Calculated properties

compound  space group  method  volume per atom [A^3/atom]  experimental value
Ni3Cd2Sn2  C2/m  PET-OMat-S (machine-learned potential)  18.3  -
SnSiO4  P21  DFT (PBE)  18.7  -
cubic BaSrCd2  Fm-3m  PBE+D3  35.7  -
trigonal Ta2W2CN3  P3m1  DFT (PBEsol)  10.4  -
cubic ScN  -  DFT (PBEsol)  11.2  volume 11.39 Å³/atom (diffraction)
orthorhombic MoReS2Te2  Imm2  PET-OMat-S (machine-learned potential)  22.2  -
IrRhPt2O8  Pmmm  DFT (PBE)  11.0  -
tetragonal MgBi2O6  P4_2/mnm  SevenNet-l3i5 (machine-learned potential)  13.4  -